When the (010) surface of ordered YGa0.5Al0.5N2 (Cm) (film thickness 8.7 Å) is calculated with HSE06@PBE, the calculated band gap E_g is 2.43 eV.
When an Al-on-Zn substitution in ordered Cd0.5Zn0.5O (P-4m2) (site fraction 1/8) is calculated with PBE, the calculated E_gap (HOMO-LUMO) is 0.000 eV.
When ordered Mg0.25Zn0.75O (Pm) is calculated with r2SCAN, the average distance d_avg from Zn to the 4 nearest atoms is 1.979 angstrom.
We ran vdW-DF-C09 on NbSn3S8 (P-3m1) (remark: doubtful) and found that its near-Fermi-level density of states (DOS, window half-width ≈ 0.4 eV) is 0.306 states/eV per atom.
In the lab, YTaO4 (P2/c) shows a volume of 12.25 Å³/atom (diffraction). When yttrium tantalate (YTaO4) (C2/m) is calculated with PBE, the average volume per atom is 15.4 A^3/atom.
We ran LDA on the (100) surface of CoNi2Si6 (Immm) (5.6 Å film) and found that its work function is 5.09 eV.
We ran vdW-DF-cx on the (110) surface of CoCuAl2 (P4/mmm) (film thickness 6.1 Å) and found that its work function is 4.83 eV.
We ran PBEsol on Fe2CoPt (Cmcm) and found that its average volume per atom is 12.2 A^3/atom.
When a neutral Sn vacancy (next to 3 Au and 8 Pd) in AgPd6AuSn4 (P-3m1) (simulation box of 36 atoms) is calculated with r2SCAN, the near-Fermi-level density of states (DOS, window half-width ≈ 0.4 eV) is 0.402 states/eV per atom.
We ran PET-MAD-S 1.6 (machine-learned potential) on SnGeBi2Sb2Te8 (C2/m) and found that its formation energy from the elements is -0.02 eV atom⁻¹.
We ran optB88-vdW on a Bi-on-Se substitution in 1T-platinum diselenide (P-3m1) (site fraction 1/18) (remark: doubtful) and found that its near-Fermi-level density of states (DOS, window half-width ≈ 0.4 eV) is 0.255 states/eV per atom.
We ran PBEsol on the (110) surface of BN (F-43m) (9.0 Å film) (remark: doubtful: it includes the strain energy of another functional's geometry) and found that its surface energy σ is 3.14 J/m^2.
When CrMo2B12 (Immm) is calculated with PBE (remark: doubtful: it includes the strain energy of another functional's geometry), the mixing energy relative to CrB4 and MoB4 in the Immm structure is 17.27 meV per atom.
We ran r2SCAN on a Ta-on-Ge substitution in ordered HfGe0.5Si0.5O4 (I-4m2) (site fraction 1/4) and found that its cell spin magnetic moment is 1 μB and its largest single-site spin moment (m_max) is 0.250 μB.
We ran PET-OMAD-S (machine-learned potential) on ordered BiSbSe0.5Te2.5 (Cm) and found that its Hill shear modulus is 16.24 GPa and its Young's modulus (Voigt–Reuss–Hill average) is 41.78 GPa.
We ran rev-vdW-DF2 on a neutral Se vacancy (site 3 of 5) in ordered NbWSe2.5Te1.5 (P3m1) (simulation box of 36 atoms) and found that its near-Fermi-level density of states (DOS, window half-width ≈ 0.4 eV) is 0.461 states/eV per atom.
When the (001) surface of VCr2O6 (P42/mnm) (film thickness 17.1 Å) is calculated with RPBE, the magnetic moment per atom is 0.56 μB per atom.
We ran r2SCAN on tungsten trisulfide (WS3) (P4/ncc) (remark: doubtful: it includes the strain energy of another functional's geometry) and found that its formation energy from the elements is -0.40 eV atom⁻¹.
When TiTaSiGe (Pmn21) is calculated with PBE, the cell parameter a is 3.489 angstrom, the lattice parameter b is 7.780 angstrom, the c-axis lattice parameter is 4.774 angstrom, the mass per unit volume is 8.446 g/cm^3, the average nearest-neighbor distance is 2.600 angstrom and the minimum atomic pair distance r_min is 2.548 angstrom.
When Zn substituting for Al in B20 PtAl (P213) (1 in 16) is calculated with PBE (remark: doubtful), the near-Fermi-level density of states (DOS, window half-width ≈ 0.4 eV) is 0.245 states/eV per atom.
When MgZr2TiBi2 (Immm) is calculated with PBE, the near-Fermi-level density of states (DOS, window half-width ≈ 0.2 eV) is 0.658 states/eV per atom.
When a Fe-on-Co substitution in Co2Al5 (C2/m) (x_Fe = 12.5%) is calculated with PBE, the near-Fermi-level density of states (DOS, window half-width ≈ 0.4 eV) is 0.427 states/eV per atom.
When a neutral In vacancy (4-fold site) in a sheet of In2GaSe4 (28 atoms per supercell, pure elements as reference) is calculated with PW91 (remark: doubtful: it includes the strain energy of another functional's geometry), the formation enthalpy is -0.49 eV.
When α-cobalt is calculated with PBE (remark: doubtful), the average Fermi velocity is 3.325 10⁵ m/s.
We ran PBE on the (110) surface of rock-salt manganese(II) oxide (film thickness 9.4 Å) (remark: not the ground state) and found that its surface energy σ is 1.11 J/m^2.
Measurements on SrHfO3 (cubic perovskite, Pm-3m) find a band gap of 6.1 eV. We ran r2SCAN on tetragonal strontium hafnate (I4/mcm) and found that its calculated band gap E_g is 4.65 eV.
When the neutral H interstitial in antimony(III) telluride (Sb2Te3) (R-3m) (Sb-rich environment, 35 atoms per supercell) is calculated with SevenNet-0+D3(BJ) (machine-learned potential), the formation enthalpy is 0.95 eV.
We ran PBEsol on a sheet of BiScSb2Se2Te4 (remark: doubtful) and found that its electron affinity is 4.74 eV.
We ran MACE-MPA-0 (machine-learned potential) on the (110) surface of chalcopyrite zinc tin arsenide (I-42d) (film thickness 6.2 Å) and found that its surface energy σ is 0.51 J/m^2.
When an isolated sheet of ordered MoS1.5Se0.5 (P2/m) (number of layers: 1) is calculated with PBE+D3(BJ) (remark: doubtful), the VBM depth below vacuum is 5.50 eV.
We ran LDA on IrPtSi2 (Pmn21) and found that its near-Fermi-level density of states (DOS, window half-width ≈ 0.4 eV) is 0.147 states/eV per atom, its Hill shear modulus is 108.5 GPa, its Young's modulus (Voigt–Reuss–Hill average) is 281.4 GPa, its Poisson's ratio (Hill) is 0.296, its aggregate compressional wave velocity V_P is 5.406 km s⁻¹ and its S-wave velocity of the polycrystalline material is 2.908 km s⁻¹.
We ran PBEsol on the (001) surface of pyrite-type copper diselenide (film thickness 12.1 Å) and found that its average nearest-neighbor distance is 2.403 angstrom, its film thickness t from the outermost nuclear positions is 10.43 angstrom and its minimum atomic pair distance r_min is 2.357 angstrom.